Simulation summary

Within r2SCAN, BaCuSi(100) surface (space group P2₁3) (Si-terminated, with Ba beneath) is found to have a work function Φ of 3.0 eV.
N incorporated on the Te sublattice in AgIn₃P₂Te₂ (space group P4̄m2) was studied in r²SCAN+rVV10 with HSE06 band edges (remark: further charges may be stable), where its N_unpaired (q = 0) equals 1 and its N_unpaired (q = -1) equals 0.00.
SrMg₄Ge₂(211) surface (space group P4₂/mnm) (Mg-terminated, with MgGe beneath) was studied in r2SCAN, where its work function Φ equals 3.6 eV.
Within r²SCAN+U, CaFe2(P2O7)2 (space group P-1) is found to have a calculated minimum direct energy gap of 2.80 eV.
Within r²SCAN with HSE06 band edges, Sr incorporated on the Ag sublattice in chalcopyrite AgInS₂ (space group I4̄2d) (Δμ at the growth limit of lowest defect ΔHf) is found to have a defect formation energy at mid-gap of 0.76 eV.
Within RPA+ on HSE06's orbitals, diffusion of the Sn_Si-V_Si complex in 4H-SiC (q = -2, unpaired electrons: 2) (remark: The program warned of gap_may_close and lost_moment; this method missed its lab check) is found to have an Em in the (0 0 1) plane of 2.93 eV.
Au2O3 (space group Fdd2) was studied in r2SCAN, where its volume per atom equals 13 Å^3/atom. In experiments on it, the volume is 12.95 Å³/atom (diffraction).
The Si-H pair (Si_La–Hᵢ) in hexagonal La₂O₃ was studied in HSE06, where its net spin magnetic moment ms at defect charge +2 equals 0 μB, its net spin magnetic moment ms at defect charge 0 equals 0 μB and its net spin magnetic moment ms at defect charge -2 equals 0 μB.
Cd vacancy in Cu2CdSnTe4 (space group I-42m) (in the growth that favours it most) was studied in r²SCAN+rVV10 with HSE06 band edges (remark: further charges may be stable), where its defect formation energy of the 0 charge state for EF at the valence band edge equals 1.33 eV, its defect formation energy of the -1 charge state for EF at the valence band edge equals 1.37 eV and its defect formation energy of the -2 charge state for EF at the valence band edge equals 1.51 eV.
Within r2SCAN, a neutral O vacancy in cubic Dy₂O₃ (at the O-rich extreme) is found to have a defect formation energy (no ionic relaxation) of 7.20 eV and a change in total magnetic moment excluding 4f moments of 0.0 μB.
F incorporated on the O sublattice in Ag₂SeO₃ (space group P2₁/c) (crystallographic site 4e, x/a = 0.31, y/b = 0.22, z/c = 0.81) was studied in r²SCAN with HSE06 band edges, where its charge-state transition level (0/1+) referenced to the VBM equals 2.10 eV, its charge-state transition level (0/1+) under the CBM equals 1.24 eV, its charge-state transition level (1−/0) referenced to the VBM equals 2.15 eV and its charge-state transition level (1−/0) under the CBM equals 1.20 eV.
CoNiAl₂(102) surface (space group P4/mmm) (CoNiAl₂-terminated, with CoNiAl₂ beneath) was studied in r2SCAN, where its work function Φ equals 4.8 eV.
Within r²SCAN with HSE06 band edges, As on the O site in YZnAsO (space group P4/nmm) is found to have a zero-phonon line for hole capture in charge state -1 of 1.13 eV and a Franck–Condon shift for hole capture at charge -1 of 0.73 eV.
A random substitutional alloy of Pb₀.₆₃₃Cu₀.₃₆₇S (space group Fm3̄m) was studied in r²SCAN+rVV10 (remark: The cell didn't keep the structure that is given, since its atoms moved up to 2.2 Å from their sites and it was strained by 5%, so its values are those of a distorted form), where its ΔHf equals -0.4 eV atom⁻¹.
The H interstitial in Sr₂CaWO₆ (space group P2₁/c) was studied in r²SCAN with HSE06 band edges (remark: further charges may be stable), where its free-to-bound emission linewidth at 300 K (hole capture in charge state 0) equals 0.69 eV.
The (101) surface of Sr2As (space group I4/mmm) (ending in Sr over As) was studied in r²SCAN+rVV10, where its work function Φ equals 2.6 eV.